DFT results

- CsCl-type ZnAg: PET-MAD-S 1.6 (machine-learned potential) G_H 20.22 GPa, E_Hill 56.40 GPa, c11 90.78 GPa, c12 88.05 GPa, c44 61.00 GPa, Hill-averaged Poisson ratio 0.394 [experiment: C11 101.9 GPa (ultrasonic pulse-echo data of Matsuo 1980), C44 54.8 GPa (ultrasonic pulse-echo data of Matsuo 1980)]
- NbN (Fm-3m): vdW-DF-cx volume 10.6 A^3/atom [experiment: volume 10.47 Å³/atom (diffraction)]
- Ga3P2As (P3m1, no. 156), +0.8% biaxial strain in the (0001) plane: DFT (PBEsol) average electron effective mass 0.18 mₑ
- tripotassium hexafluoronickelate (P-1, no. 2): PBE+U formation energy -2.66 eV/atom
- aluminium nitride (P63/mmc, no. 194), started as NiAs type: DFT (PBEsol) ρ_calc 4.026 g/cm^3, mean NN distance 2.038 Å, lattice parameter along the a axis 2.836 Å, lattice parameter c 4.856 Å, smallest separation between any aluminum atom and another atom 2.038 Å [experiment: AlN (hexagonal, P63mc): density 3.26 g/cm³ (theoretical)]
- SnCdTe2 (P-6m2), on the lattice of SnZnTe2: rev-vdW-DF2 density of states within about 0.2 eV of the Fermi energy 0.458 states/eV per atom
- Zr2As3PS12 (Pm): DFT (PBE) average electron effective mass 0.84 mₑ
- Pb4SSeTe2 (Pm, no. 6), at 0.5 GPa: DFT (PBE) ρ_calc 6.400 g/cm^3, mean NN distance 2.908 Å, mean bond length between the Pb site and its 4 nearest neighbours 3.066 Å
- NiFe (R-3m), -1.6% biaxial strain in the (0001) plane: DFT (PBE) volume 11.1 A^3/atom [experiment: unstrained NiFe (P4/mmm): volume 11.49 Å³/atom (diffraction)]
- iron thiogallate, atomically thin sheet, +0.75% biaxial strain in its plane: PBE+rVV10L work function Φ 4.34 eV
- WCoSr2S6 (Fm-3m, no. 225), at 4 GPa: DFT (PBE) lattice parameter along the a axis 9.259 Å, ρ_calc 5.108 g/cm^3, mean NN distance 2.482 Å, minimum distance from S to its nearest neighbors 2.274 Å, d_max from S to its first coordination shell 2.356 Å, change in cell volume -4.823 %
- Ta2O5 (Pmm2), -0.5% uniaxial strain along [001]: vdW-DF-C09 average electron effective mass 0.54 mₑ
- cubic lead(II) titanate (Pm-3m, no. 221): AM05 volume 12.0 A^3/atom [experiment: PbTiO3 (P4mm): volume 12.67 Å³/atom (158 K, diffraction)]
- Na3Fe3PdO8 (R-3m): PET-OMat-S (machine-learned potential) (remark: not the ground state) volume 11.8 A^3/atom
- strontium manganese trioxide (Pm-3m, no. 221): DFT (PBE) (remark: not the ground state) Hill-averaged Poisson ratio 0.243, longitudinal sound speed in the polycrystalline material 7.309 km s⁻¹, polycrystalline shear wave velocity 4.257 km s⁻¹, Debye temperature from elastic constants 625.8 K
- HfSiO4 (P-421m), on the lattice of HfTiO4: PBE0 calculated direct gap E_g,dir 5.149 eV
- MoBaS4 (I41/a, no. 88): DFT (PBEsol) calculated direct gap E_g,dir 0.996 eV
- GaGe2SbS5, sheet, on the lattice of ScGe2SbS5: hybrid DFT (HSE06) (remark: doubtful) ionization energy 5.48 eV
- MgGeSe2 (P-6m2, no. 187): rVV10 ρ_calc 3.531 g/cm^3, mean NN distance 2.595 Å, lattice parameter along the a axis 4.194 Å, lattice parameter c 15.73 Å, mean bond length between the Mg site and its 4 nearest neighbours 2.575 Å
- Zn3CdS4 (P3m1, no. 156), +3% biaxial strain in the (0001) plane: PET-OMat-S+D3(BJ) (machine-learned potential) volume 21.6 A^3/atom
- Cd5S3Se2 (I-4m2): DFT (PBEsol) Debye temperature from elastic constants 202.4 K
- Mn2Lu2O7 (Fd-3m, no. 227): SevenNet-l3i5 (machine-learned potential) G_H 97.83 GPa, E_Hill 250.2 GPa, c11 323.3 GPa, c12 121.0 GPa, c44 95.69 GPa, Hill-averaged Poisson ratio 0.279
- HfZnMgSe4 (C2/m, no. 12): DFT (LDA) directionally averaged hole effective mass (harmonic mean) 0.336 mₑ
- CdZnCl4 (P2/m): SevenNet-0+D3(BJ) (machine-learned potential) (remark: without LO-TO splitting) maximum zone-center phonon frequency (no LO-TO splitting) 238 cm-1
- LuYCo4 (F-43m), no spin: DFT (PBEsol) density of states within about 0.2 eV of the Fermi energy 1.352 states/eV per atom
- Ba5ScMn2O10 (I4/mmm): PBE+U lattice parameter along the a axis 5.512 Å, lattice parameter c 19.10 Å
- SnGe2 (P3m1): DFT (PBEsol) formation energy 0.07 eV/atom
- HfCrF6 (Fm-3m, no. 225): SevenNet-l3i5 (machine-learned potential) lowest optical phonon frequency at Γ (imaginary shown as negative) -39.45 cm-1
- Pb2Mg2Se3Te (P3m1, no. 156): PET-MAD-S 1.6 (machine-learned potential) (remark: without LO-TO splitting) maximum zone-center phonon frequency (no LO-TO splitting) 287 cm-1
- NbS2 (P-3m1), +2% biaxial strain in the (0001) plane: r²SCAN+rVV10 lowest optical phonon frequency at Γ (imaginary shown as negative) 179.8 cm-1
- Ge3C (P-6m2, no. 187): MACE-MPA-0 (machine-learned potential) bulk elastic modulus 57 GPa
- Al2YScN4 (P4/mmm, no. 123): DFT (r2SCAN) formation energy -1.38 eV/atom